First-principles data

Formula	Space group	observed	Theory	Remark	Result
VRu2Zn	P4/mmm	-	PET-OMAD-S (machine-learned potential)	-	atomic volume 13.1 A^3/atom
cubic SrCaPtAu	F-43m, #216	-	HSE06	-	theoretical electronic band gap 0.00 eV
orthorhombic Cd2Zn2STe3	Pmm2, #25	-	HSE06	-	theoretical electronic band gap 1.58 eV
Al3PAs2	P3m1	-	r2SCAN	-	E_form -0.66 eV/atom
rhombohedral Y2ZnFe3	R-3m, #166	-	PBEsol	-	ρ_calc 7.240 g cm⁻³; avg. NN distance rNN 2.684 Å; length of lattice vector a 5.055 Å; lattice constant c 12.77 Å; average of the 6 shortest interatomic distances from the Fe site 2.545 Å
hexagonal Ru2Si3 (ruthenium sesquisilicide)	P63/mmc, #194	Ru2Si3 (P-4c2): volume = 13.47 Å³/atom (diffraction)	r2SCAN	-	atomic volume 14.7 A^3/atom
tetragonal CaTiV2O8	I-4m2, #119	-	r2SCAN	-	atomic volume 11.8 A^3/atom
triclinic LiNbO3 (lithium niobate)	P-1, #2	LiNbO3 (R3c): band gap = 3.95 eV (optical absorption)	r2SCAN	-	theoretical electronic band gap 4.03 eV
tetragonal NaAgMgSnS4	I-4, #82	-	BLYP	doubtful	harmonic average of the effective mass of holes over crystal directions 1.558 m₀
triclinic K2Ag2Cd2SeS3	P1, #1	-	PBEsol	-	vt (polycrystal) 1.343 km/s; Debye temperature ΘD from the average sound velocity 151.1 K
rhombohedral NaS (sodium disulfide)	R3m, #160	-	M06-2X	-	theoretical minimum direct energy gap 4.513 eV
AlSiO3	P-31m	-	HISS	-	harmonic average of the effective mass of holes over crystal directions 0.816 m₀; Hill-averaged shear modulus GH 102.7 GPa; VRH Young's modulus 258.1 GPa; C11 404.8 GPa; C12 105.8 GPa; C13 80.95 GPa